DFT results

- stannite Cu2MnSnS4 (space group I-42m), +0.5% uniaxial strain along [001]: DFT (LDA) density of states within about 0.2 eV of the Fermi level 0.178 states/eV per atom, spin polarisation near the Fermi level 27.92 %, largest spin moment on one atom 4.171 μB; vs observed: Cu2MnSnS4 (I-42m): ordered moment = 4.28 μB (for Mn, at 2 K, by neutron diffraction, on a single crystal)